How well do first-principles methods describe C9H7NO4Zn (C2/c)?

### Volume
| source | value | notes |
|---|---|---|
| experiment | 9.34 Å³/atom | 293 K, diffraction |
| r²SCAN+rVV10 | 8.92 Å³/atom | calculated |